First-principles data

compound; space group; system; functional; remark; result; measured
InI; -; (010) film, about 12 Å thick; PBE; -; electron affinity (EA) 3.00 eV; -
cubic SrHfO3; Pm-3m; -; PBE; -; lattice parameter a 4.139 angstrom; a = 4.08 Å (E2_1 (perovskite type), listed as cubic, diffraction)
Al5 Cu1 Mo1 W1; P4/mmm; Co-for-W substitution (CoW), 1 in 4; PET-OMat-S (machine-learned potential); -; substitution energy E_sub -0.25 eV; -
θ-Al2Cu(101) surface; I4/mcm; 7.5 Å film; PBEsol; -; work function φ 4.50 eV; -
Au3 In1 O2(0001) surface; R-3m; 6.8 Å film; PBEsol; -; ionization potential (IP) 4.78 eV; -
HfSnSeS3; -; sheet; PET-OMat-S (machine-learned potential); doubtful: the cell and its end members may not have kept one structure; ΔE_mix vs. isostructural 2D Sn2SeS3 and 2D Hf2SeS3 58.19 meV atom⁻¹; -
ordered Hf0.5Zr0.5; P-6m2; -; revPBE; -; density of states N(E) averaged over approximately EF ± 0.4 eV 1.000 states/eV per atom; -
Bi2 Sb4 Se6 Te3; C2/m; -; PBE+D3; doubtful: it includes the strain energy of another functional's geometry; enthalpy of formation -0.21 eV/atom; -
C3 Ge1 Si4; P-43m; -; r²SCAN; doubtful: it includes the strain energy of another functional's geometry; excess enthalpy over a mechanical mixture of F-43m SiC and F-43m SiGe 437.2 meV atom⁻¹; -
Ga2 In1 P1 Sb2(100) surface; I-4m2; 6.4 Å film; PBEsol+D3(BJ); doubtful; work function φ 4.57 eV; -
Mo1 N3 W2; R32; neutral interstitial B atom (B_i), 24-atom cell; PBE; -; density of states N(E) averaged over approximately EF ± 0.4 eV 0.447 states/eV per atom; -
Zr3CN2; Immm; (001) surface, 9.9 Å film; PBE; -; calculated band-gap energy 0.00 eV; -
VNbCN; P3m1; (11-20) surface, 8.7 Å film; SevenNet-0 (machine-learned potential); -; γ_surf 1.99 J m-2; -
Co1 Ir1 Ti2; P4/mmm; neutral vacant Co site (VCo), 32-atom cell, from the pure elements; PBE; -; defect formation energy 1.31 eV; -
stishovite (SiO2); -; N-for-O substitution (NO), 1 in 16; LDA; -; "net spin magnetisation per cell 1 μ_B; largest local magnetic moment (spin contribution) 0.505 μ_B"; -
3R-MoSe2; -; 2D sheet, 1 layer; HSE06@PBE; -; electron affinity (EA) 3.47 eV; -
Al3 Ga2 In1 N6; P3m1; Fe-for-Ga substitution (FeGa) (site 1 of 2), 1 in 6; PBEsol; -; "lattice parameter a 3.201 angstrom; length of lattice vector c 15.64 angstrom; average of the 4 shortest interatomic distances from the doping site 1.966 angstrom; relative change in volume per atom 0.094 %"; -
Fe2 Sc1 Ta1(110) surface; Fm-3m; 8.6 Å film; PET-OMat-S (machine-learned potential); -; γ_surf 2.06 J m-2; -
GeBi2Te4; R-3m; sheet, 2 layers; HSE06; -; calculated band-gap energy 0.99 eV; bulk GeBi2Te4 (R-3m): band gap 0.2 eV (0 K)
SnGeSi14; Cm; -; r²SCAN; -; "average distance d_avg from Ge to the 4 nearest atoms 2.405 angstrom; average distance d_avg from Sn to the 4 nearest atoms 2.525 angstrom"; -
Ni2GeSi; Pmn21; (100) surface, 6.7 Å film; PBEsol; -; work function φ 4.73 eV; -
Ba2 O6 Ti1 Zr1; Fm-3m; -; r²SCAN; -; enthalpy of formation -3.51 eV/atom; -
ordered KI0.75Cl0.25; Im-3m; -; PBEsol; -; "harmonic average of the effective mass of holes over crystal directions 0.742 m₀; G_VRH 7.90 GPa; Hill-averaged Young's modulus 20.30 GPa; C11 37.49 GPa; C12 4.81 GPa; C44 4.63 GPa"; -
ordered PbS0.5Se0.5(11-20) surface; R-3m; 4.2 Å film; r²SCAN; -; calculated lowest direct bandgap 2.129 eV; bulk PbS0.5Se0.5 (alloy, Fm-3m): band gap 0.33 eV (300 K)